First-principles data

PtCo2NiSi4 (Pm) | PBE | volumetric mass density: 7.863 g/cm³ | mean nearest-neighbour distance: 2.302 Å | unit cell dimension a: 5.214 Å | unit-cell parameter b: 3.356 Å | lattice parameter c: 5.841 Å | lattice angle β of the conventional cell: 90.57 degrees
Ga4AsN3 (P-43m) | PBEsol | volumetric mass density: 5.946 g/cm³ | mean nearest-neighbour distance: 2.053 Å | unit cell dimension a: 4.799 Å | average distance from the Ga site to its 3 nearest neighbors: 2.022 Å
ordered NbSe0.5Te1.5 (P3m1) | PBE+D3(BJ) | volumetric mass density: 7.339 g/cm³ | mean nearest-neighbour distance: 2.723 Å | unit cell dimension a: 3.562 Å | lattice parameter c: 13.34 Å | average distance from the Nb site to its 6 nearest neighbors: 2.741 Å
cubic perovskite BaFeO3, biaxially strained by +0.5% in the (001) plane | PBEsol | volumetric mass density: 6.760 g/cm³ | mean nearest-neighbour distance: 2.107 Å | minimum first-shell distance around Fe: 1.937 Å | first-shell Fe bond distance (max.): 1.955 Å | out-of-plane strain ε⊥ for the (001) orientation: -0.407 %; vs experiment: unstrained BaFeO3 (perovskite type): density 6.303 g/cm³ (X-ray cell volume)
ordered Ga0.125Sc0.75Al0.125N (Pmm2) | PBE | volumetric mass density: 4.516 g/cm³ | mean nearest-neighbour distance: 2.189 Å | unit cell dimension a: 3.135 Å | unit-cell parameter b: 4.496 Å | lattice parameter c: 12.48 Å | average distance from the Ga site to its 6 nearest neighbors: 2.202 Å
Cs2InBiF6 (Fm-3m) | LDA | volumetric mass density: 5.580 g/cm³ | mean nearest-neighbour distance: 2.478 Å | unit cell dimension a: 9.426 Å | average distance from the In site to its 6 nearest neighbors: 2.480 Å
Li2AgBi (F-43m), under uniaxial strain of +1% in the [001] direction | r2SCAN | volumetric mass density: 7.041 g/cm³ | mean nearest-neighbour distance: 2.937 Å | minimum first-shell distance around Ag: 2.937 Å | first-shell Ag bond distance (max.): 2.937 Å | strain averaged over the two transverse directions: -0.460 %
Ni2SiO4 (Fd-3m), (001)-layered antiferromagnetic order | PBE | volumetric mass density: 5.188 g/cm³ | mean nearest-neighbour distance: 1.790 Å; vs experiment: Ni2SiO4 (γ (spinel), Fd-3m): density 5.348 g/cm³ (296 K, X-ray diffraction)
NbMo (Pm-3m) | r2SCAN | volumetric mass density: 9.395 g/cm³ | mean nearest-neighbour distance: 2.788 Å | unit cell dimension a: 3.220 Å | d_min(Mo–any atom): 2.788 Å
Heusler LaAu2In (Fm-3m) | PBEsol | volumetric mass density: 11.97 g/cm³ | mean nearest-neighbour distance: 3.078 Å | unit cell dimension a: 7.109 Å | average distance from the La site to its 8 nearest neighbors: 3.078 Å
NbMnB2 (Amm2) | PBEsol | volumetric mass density: 7.206 g/cm³ | mean nearest-neighbour distance: 2.029 Å | unit cell dimension a: 3.026 Å | unit-cell parameter b: 3.149 Å | lattice parameter c: 8.195 Å | average distance from the Nb site to its 7 nearest neighbors: 2.338 Å
PbSiCSn (P3m1) | PBE | volumetric mass density: 6.691 g/cm³ | mean nearest-neighbour distance: 2.260 Å | unit cell dimension a: 3.494 Å | lattice parameter c: 8.593 Å | average distance from the Pb site to its 3 nearest neighbors: 3.292 Å
D03 Fe3Ga (Fm-3m) | PBEsol | volumetric mass density: 8.522 g/cm³ | mean nearest-neighbour distance: 2.467 Å | unit cell dimension a: 5.697 Å | average distance from the Ga site to its 8 nearest neighbors: 2.467 Å; vs experiment: a = 5.812 Å
NbCrAlC (P63mc) | PBE | volumetric mass density: 5.906 g/cm³ | mean nearest-neighbour distance: 2.205 Å | unit cell dimension a: 3.003 Å | lattice parameter c: 13.24 Å | average distance from the Nb site to its 3 nearest neighbors: 2.179 Å
delta′-NbN | PBE | volumetric mass density: 8.124 g/cm³ | mean nearest-neighbour distance: 2.240 Å | unit cell dimension a: 2.934 Å | lattice parameter c: 5.860 Å | d_min(Nb–any atom): 2.240 Å; vs experiment: a = 2.968, c = 5.535 Å (δ', anti-NiAs type, nominal formula, NbNx); NbN (hexagonal): density 8.43 g/cm³
Pb2LuNbO6 (Fm-3m) | PBEsol | volumetric mass density: 9.179 g/cm³ | mean nearest-neighbour distance: 2.182 Å | unit cell dimension a: 8.258 Å | average distance from the Lu site to its 6 nearest neighbors: 2.154 Å